Simulation summary

formula & space group & system & theory & result & experimental value \\
\hline
ordered ZnSe₀.₇₅Te₀.₂₅ & Cm, No. 8 & - & r²SCAN & crystal density 5.375 g/cm³; mean nearest-neighbour (NN) spacing 2.479 Å; lattice parameter a 15.16 Å; lattice constant b 4.085 Å; cell parameter along the c axis 7.059 Å; conventional unit cell angle β 117.8 deg & - \\
CsZnSb & P6̄m2, No. 187 & - & r²SCAN & crystal density 4.848 g/cm³; mean nearest-neighbour (NN) spacing 3.097 Å; lattice parameter a 4.565 Å; cell parameter along the c axis 6.075 Å; average distance from the Sb site to its 3 nearest neighbors 2.635 Å & - \\
SiSn & P63mc & - & HSE06 & crystal density 4.499 g/cm³; mean nearest-neighbour (NN) spacing 2.598 Å; lattice parameter a 4.245 Å; cell parameter along the c axis 20.83 Å; average distance from the Sn site to its 4 nearest neighbors 2.601 Å & - \\
CaNi2B2 & C2/c & - & r²SCAN & crystal density 4.909 g/cm³; mean nearest-neighbour (NN) spacing 2.054 Å; lattice parameter a 8.419 Å; lattice constant b 5.314 Å; cell parameter along the c axis 6.791 Å; conventional unit cell angle β 127.1 deg & - \\
KLiSe & Pnma, No. 62 & - & r²SCAN & crystal density 2.874 g/cm³; mean nearest-neighbour (NN) spacing 2.835 Å; lattice parameter a 7.849 Å; lattice constant b 4.538 Å; cell parameter along the c axis 8.112 Å; mean interatomic distance between selenium and its 4 nearest neighbouring atoms 2.755 Å & - \\
In₂BP₃ & I4̄m2, No. 119 & - & r²SCAN & crystal density 4.523 g/cm³; mean nearest-neighbour (NN) spacing 2.317 Å; lattice parameter a 3.769 Å; cell parameter along the c axis 17.23 Å; average distance from the In site to its 4 nearest neighbors 2.495 Å & - \\
Nb₂Au & I4/mcm, No. 140 & - & r²SCAN & crystal density 11.54 g/cm³; mean nearest-neighbour (NN) spacing 2.651 Å; lattice parameter a 6.496 Å; cell parameter along the c axis 5.220 Å; average distance from the Nb site to its 15 nearest neighbors 3.158 Å & - \\
B3 magnesium telluride & - & ε_[001] = +1.6%, uniaxial & r²SCAN & crystal density 3.730 g/cm³; mean nearest-neighbour (NN) spacing 2.801 Å; shortest Te–X distance (X in the first shell) 2.801 Å; maximum first-shell bond length around tellurium 2.801 Å; mean ε_trans -0.653 % & unstrained MgTe (phase not stated): density 3.86 g/cm³ \\
LaPt₄Zn₂ & I4/mmm, No. 139 & - & r²SCAN & crystal density 14.32 g/cm³; mean nearest-neighbour (NN) spacing 2.736 Å; lattice parameter a 6.775 Å; cell parameter along the c axis 5.307 Å; average distance from the Pt site to its 11 nearest neighbors 2.875 Å & - \\
ordered Rb₀.₅Na₀.₅InSi & P4mm, No. 99 & - & r²SCAN & crystal density 3.807 g/cm³; mean nearest-neighbour (NN) spacing 3.000 Å; lattice parameter a 4.509 Å; average distance from the In site to its 4 nearest neighbors 2.805 Å & - \\
MgMn₃SeTe₃ & C2, No. 5 & - & PBEsol & crystal density 4.791 g/cm³; mean nearest-neighbour (NN) spacing 2.584 Å; lattice parameter a 8.592 Å; lattice constant b 12.26 Å; cell parameter along the c axis 4.285 Å; conventional unit cell angle β 90.82 deg & - \\
MgYScAu₂ & I4̄m2, No. 119 & - & r²SCAN & crystal density 8.241 g/cm³; mean nearest-neighbour (NN) spacing 2.850 Å; lattice parameter a 4.199 Å; cell parameter along the c axis 12.62 Å; average distance from the Au site to its 5 nearest neighbors 2.753 Å & - \\
Nb₃Mo₃RuCu & Pmm2, No. 25 & - & r²SCAN & crystal density 9.585 g/cm³; mean nearest-neighbour (NN) spacing 2.565 Å; lattice parameter a 5.022 Å; lattice constant b 5.032 Å; cell parameter along the c axis 5.013 Å; average distance from the Cu site to its 12 nearest neighbors 2.812 Å & - \\
Cu₃SbTe₂S₂ & Cmm2, No. 35 & - & r²SCAN & crystal density 5.579 g/cm³; mean nearest-neighbour (NN) spacing 2.392 Å; lattice parameter a 8.034 Å; lattice constant b 8.111 Å; cell parameter along the c axis 5.770 Å; mean interatomic distance between sulfur and its 4 nearest neighbouring atoms 2.359 Å & - \\
ordered Hg₀.₄Mg₀.₆S₀.₈Se₀.₂ & R3m, No. 160 & - & r²SCAN & crystal density 4.583 g/cm³; mean nearest-neighbour (NN) spacing 2.501 Å; lattice parameter a 4.123 Å; cell parameter along the c axis 50.31 Å; average distance from the Mg site to its 4 nearest neighbors 2.488 Å & - \\
Nb₃Sc₂Zn & P4/mmm, No. 123 & - & r²SCAN & crystal density 6.387 g/cm³; mean nearest-neighbour (NN) spacing 2.841 Å; lattice parameter a 2.860 Å; cell parameter along the c axis 13.80 Å; average distance from the Nb site to its 12 nearest neighbors 2.997 Å & - \\
ZrNi₂Ag₃ & P6/mmm, No. 191 & - & r²SCAN & crystal density 8.907 g/cm³; mean nearest-neighbour (NN) spacing 2.658 Å; lattice parameter a 5.158 Å; cell parameter along the c axis 4.307 Å; average distance from the Ag site to its 8 nearest neighbors 2.598 Å & - \\
CsRb5Cl2Br4 & C2/m & - & HSE06 & crystal density 3.157 g/cm³; mean nearest-neighbour (NN) spacing 3.424 Å; lattice parameter a 8.488 Å; lattice constant b 14.73 Å; cell parameter along the c axis 8.485 Å; conventional unit cell angle β 109.5 deg & - \\
SrLa₂HfO₆ & R3̄, No. 148 & - & r²SCAN & crystal density 6.701 g/cm³; mean nearest-neighbour (NN) spacing 2.184 Å; lattice parameter a 6.130 Å; average distance from the Hf site to its 6 nearest neighbors 2.094 Å & - \\
Ag₂ZrP₂ & P3̄m1, No. 164 & - & r²SCAN & crystal density 6.631 g/cm³; mean nearest-neighbour (NN) spacing 2.570 Å; lattice parameter a 4.003 Å; cell parameter along the c axis 6.656 Å; average distance from the Ag site to its 4 nearest neighbors 2.592 Å & - \\
L12 TiIr₃ & Pm3̄m, No. 221 & (001) in-plane biaxial strain of -1% & r²SCAN & crystal density 18.34 g/cm³; mean nearest-neighbour (NN) spacing 2.696 Å; shortest Ti–X distance (X in the first shell) 2.696 Å; maximum first-shell bond length around titanium 2.723 Å; strain perpendicular to the (001) plane 1.012 % & - \\
gallium(II) sulfide & Pnnm, No. 58 & - & PBEsol & crystal density 4.246 g/cm³; cell parameter along the c axis 3.641 Å & GaS (P63/mmc): density 3.86 g/cm³ (298 K) \\
Ba₃Sc₂S₆ & I4/mmm, No. 139 & - & r²SCAN & crystal density 3.772 g/cm³; mean nearest-neighbour (NN) spacing 2.648 Å; lattice parameter a 4.948 Å; cell parameter along the c axis 24.97 Å; average distance from the Sc site to its 5 nearest neighbors 2.498 Å & - \\
ordered Na₀.₅Li₀.₅NbO₂ & P3̄m1, No. 164 & superlattice with 1/1 periodicity & PBEsol & crystal density 5.745 g/cm³; mean nearest-neighbour (NN) spacing 2.148 Å; lattice parameter a 2.919 Å; cell parameter along the c axis 10.96 Å; mean interatomic distance between lithium and its 6 nearest neighbouring atoms 2.117 Å; mean interatomic distance between sodium and its 6 nearest neighbouring atoms 2.316 Å & - \\
Mg₃Zn₃S₂TeSe₃ & Cm, No. 8 & - & r²SCAN & crystal density 3.977 g/cm³; mean nearest-neighbour (NN) spacing 2.448 Å; lattice parameter a 17.81 Å; lattice constant b 4.101 Å; cell parameter along the c axis 8.204 Å; conventional unit cell angle β 103.5 deg & - \\
A15 V3Sn & Pm-3n & +1% biaxial strain in the (001) plane & r²SCAN & crystal density 7.429 g/cm³; mean nearest-neighbour (NN) spacing 2.520 Å; shortest Sn–X distance (X in the first shell) 2.754 Å; maximum first-shell bond length around tin 2.775 Å; strain perpendicular to the (001) plane -1.006 % & - \\
CdGa₂SiO₆ & P3̄m1, No. 164 & - & r²SCAN+D3(BJ) & crystal density 5.601 g/cm³; mean nearest-neighbour (NN) spacing 1.873 Å; lattice parameter a 2.987 Å; average distance from the Si site to its 6 nearest neighbors 1.906 Å & - \\
MgZn2SSeTe & P1 & - & r²SCAN & crystal density 4.423 g/cm³; mean nearest-neighbour (NN) spacing 2.437 Å; lattice parameter a 7.086 Å; lattice constant b 7.099 Å; cell parameter along the c axis 7.156 Å; mean interatomic distance between zinc and its 4 nearest neighbouring atoms 2.488 Å & - \\
germanium monoxide & Fm3̄m, No. 225 & - & r²SCAN & crystal density 5.563 g/cm³; mean nearest-neighbour (NN) spacing 2.365 Å; lattice parameter a 4.730 Å; average distance from the Ge site to its 6 nearest neighbors 2.365 Å & - \\
Rb₃LuBr₄Cl₂ & P1̄, No. 2 & - & r²SCAN & crystal density 3.619 g/cm³; mean nearest-neighbour (NN) spacing 2.854 Å; lattice parameter a 7.454 Å; lattice constant b 7.933 Å; cell parameter along the c axis 8.189 Å; mean nearest-neighbour (NN) separation for chlorine 2.564 Å & - \\
HfGeS & P4/nmm, No. 129 & - & r²SCAN & crystal density 9.023 g/cm³; mean nearest-neighbour (NN) spacing 2.649 Å; lattice parameter a 3.617 Å; cell parameter along the c axis 7.965 Å; average distance from the Ge site to its 4 nearest neighbors 2.558 Å & density 9.09 g/cm³ (tetragonal, X-ray density), a = 3.61, c = 7.94 Å \\
ordered Zn₀.₈Cd₀.₂S₀.₄Te₀.₆ & Cm, No. 8 & - & HSE06 & crystal density 5.193 g/cm³; mean nearest-neighbour (NN) spacing 2.488 Å; lattice parameter a 21.78 Å; lattice constant b 4.209 Å; cell parameter along the c axis 5.942 Å; conventional unit cell angle β 105.5 deg & - \\